Crystal & Space group & Case & Method & Remark & Result & measured \\
\hline
ordered GaP$_{0.25}$As$_{0.75}$ & Amm2 & +1.5% biaxial strain in the (001) plane & DFT (r2SCAN) & - & calculated E$_{g}$ 1.00 eV & GaP0.25As0.75 (alloy, F-43m): band gap = 1.72 eV (film, photoluminescence) \\
FeAsCl & Pmn21 & - & DFT (PBEsol) & - & formation energy from the elements -0.36 eV per atom & - \\
yttrium gallium oxide (YGaO$_{3}$) & P3m1 & - & DFT (r2SCAN) & - & m$_{e}$* 0.30 mₑ & - \\
barium bismuth niobium oxide (Ba$_{2}$BiNbO$_{6}$) & P4/mmm & - & CHGNet 0.3.0 (machine-learned potential) & - & Voigt–Reuss–Hill shear modulus 36.20 GPa; VRH Young's modulus 98.33 GPa; second-order elastic constant C$_{11}$ 227.9 GPa; second-order elastic constant C$_{12}$ 83.64 GPa; second-order elastic constant C$_{13}$ 61.99 GPa; second-order elastic constant C$_{33}$ 180.7 GPa & - \\
intermetallic TiNi & P$\bar{6}$m2 & - & WC & - & near-Fermi-level density of states (DOS, window half-width ≈ 0.2 eV) 1.351 states/eV per atom; mean Fermi velocity ⟨v$_{F}$⟩ 2.188 10⁵ m/s & - \\
TaMoS$_{3}$Se & P3m1 & - & PBE+D3(BJ) & - & mean atomic volume 18.6 A^3/atom & - \\
lead zirconium titanium oxide (Pb$_{3}$ZrTi$_{2}$O$_{9}$) & Cmmm & - & mBJ & doubtful & m$_{e}$* 0.91 mₑ & - \\
CoCrS$_{2}$Cl$_{2}$ & - & two-dimensional (2D) nanosheet & optB88-vdW & - & formation energy from the elements -0.85 eV per atom & - \\
TiSnS$_{2}$Se$_{2}$ & - & two-dimensional (2D) nanosheet & DFT-LDA & - & near-Fermi-level density of states (DOS, window half-width ≈ 0.2 eV) 0.158 states/eV per atom & - \\
lead hafnium zirconium oxide (Pb$_{3}$HfZr$_{2}$O$_{9}$) & P3m1 & -1.5% biaxial strain in the (0001) plane & DFT (PBEsol) & - & wavenumber of the lowest-lying optical phonon at the Brillouin zone centre (negative if imaginary) -38.85 cm-1; average high-frequency dielectric constant 6.022; n$_{∞}$ (orientational average) 2.454; n$_{e}$ − n$_{o}$ -0.038 & - \\
CaCl2-type CaBr2 & Pnnm & +1% uniaxial strain along [010] & DFT (PBE) & - & hole effective mass (harmonic mean over directions) 0.850 mₑ; strain energy 0.152 meV atom⁻¹; uniaxial stress σ (positive in tension) 0.144 GPa & - \\
ordered ZnS$_{0.5}$Te$_{0.5}$ & P6$_{3}$mc & P3m1 order with 50% unlike pairs & PET-MAD-S 1.6 (machine-learned potential) & - & ΔE relative to the P3m1 ordered structure (25% unlike pairs) 6.778 meV atom⁻¹ & - \\
SbVSe$_{4}$ & - & two-dimensional (2D) nanosheet, +1.6% uniaxial strain in its plane, at right angles to a shortest lattice vector, other dimensions held & DFT (PBEsol) & - & calculated E$_{g}$ 0.00 eV & - \\
strontium scandium bismuth oxide (Sr$_{2}$ScBiO$_{6}$) & P4/mmm & on the lattice of Sr2ScNbO6 & DFT (PBE) & - & mean NN distance 2.168 Å; average distance from the Bi site to its 6 nearest neighbors 2.035 Å & - \\
nickel arsenide (NiAs$_{2}$) & C2/c & - & hybrid DFT (HSE06) & doubtful: the k-points may have missed a band edge, or a crossing of bands & calculated lowest direct band-gap energy E$_{dir}$ 1.523 eV & NiAs2 (β, rammelsbergite, marcasite type, Pnnm): band gap = 0.05 eV (ceramic, approximate thermal gap from 400-500 K data, sintered sample, resistivity versus temperature) \\
LaAlSi & I41md & - & DFT (r2SCAN) & - & mean atomic volume 22.9 A^3/atom & - \\
cobalt platinum silicide (CoPtSi$_{4}$) & P4/mmm & - & DFT (PBE) & - & mean atomic volume 14.5 A^3/atom & - \\
vanadium nickel silicide (VNiSi) & F$\bar{4}$3m & +4.5% biaxial strain in the (111) plane & DFT (PBEsol) & - & a 5.527 Å; ρ$_{calc}$ 5.438 g/cm^3; mean NN distance 2.320 Å; min. V–1NN distance 2.320 Å; maximum distance from V to its first-shell neighbors 2.418 Å; lattice strain perpendicular to the (111) planes -3.232 % & - \\
lutetium aluminum oxide (LuAl$_{3}$O$_{6}$) & R3 & - & HSE06@PBE & - & calculated E$_{g}$ 7.07 eV & - \\
LiIn2H6 & P321 & - & PET-OMat-S (machine-learned potential) & - & bulk elastic modulus 30 GPa & - \\
iridium cobalt silicide (IrCoSi$_{4}$) & R$\bar{3}$m & - & DFT (PBE) & - & ρ$_{calc}$ 7.087 g/cm^3; mean NN distance 2.334 Å; a 3.885 Å; c lattice constant 19.55 Å; average distance from the Ir site to its 8 nearest neighbors 2.466 Å & - \\
NbNBr & P3m1 & - & DFT (r2SCAN) & - & near-Fermi-level density of states (DOS, window half-width ≈ 0.2 eV) 1.058 states/eV per atom & - \\
niobium phosphide (NbP) & I4$_{1}$md & - & DFT (r2SCAN) & doubtful & second-order elastic constant C$_{44}$ 99.51 GPa; ν$_{VRH}$ 0.263; polycrystalline longitudinal elastic wave velocity v$_{l}$ 7.296 km s⁻¹; isotropic aggregate V$_{S}$ 4.139 km s⁻¹; elastic Debye temperature θ$_{D}$ 544.0 K & C44 = 109 GPa (tetragonal non-centrosymmetric, single crystal, 77 K, ultrasound pulse-echo) \\
Bi2RuFeO6 & C2/m & - & LDA (VWN) & - & near-Fermi-level density of states (DOS, window half-width ≈ 0.2 eV) 0.696 states/eV per atom; spin polarisation in the vicinity of the Fermi level -33.27 %; maximum site-projected spin moment 3.121 μB & - \\
B2Te5 & I4/m & - & r2SCAN+D4 & doubtful & ε(0) 21.9 & - \\
ordered Si$_{3.5}$Ge$_{0.5}$C$_{3}$ & R3m & at 2 GPa & rev-vdW-DF2 & - & volumetric change -4.027 % & - \\
zinc tin oxide (ZnSn$_{3}$O$_{4}$) & I4mm & +2% uniaxial strain along [001] & r2SCAN+D3(BJ) & - & mean atomic volume 17.0 A^3/atom & - \\
CuAu-ordered Ga2SbAs & P-4m2 & - & revTPSS & - & wavenumber of the lowest-lying optical phonon at the Brillouin zone centre (negative if imaginary) 58.69 cm-1 & - \\
titanium antimonide (Ti$_{3}$Sb) & Pm$\bar{3}$n & - & DFT (PBEsol) & doubtful: it includes the strain energy of another functional's geometry & formation energy from the elements -0.43 eV per atom & - \\
indium niobium carbide (InNbC$_{2}$) & P6$_{3}$mc & - & HSE06@PBE & - & calculated lowest direct band-gap energy E$_{dir}$ 1.679 eV & - \\
ordered W$_{0.75}$Mo$_{0.25}$B$_{2}$ & P3m1 & -1.6% uniaxial strain along [0001] & MACE-MPA-0 (machine-learned potential) & - & strain energy 3.761 meV atom⁻¹; uniaxial stress σ (positive in tension) -8.117 GPa & - \\
MgSc$_{2}$GeO$_{6}$ & P2$_{1}$/c & at 5 GPa & DFT (r2SCAN) & - & mean atomic volume 9.7 A^3/atom & - \\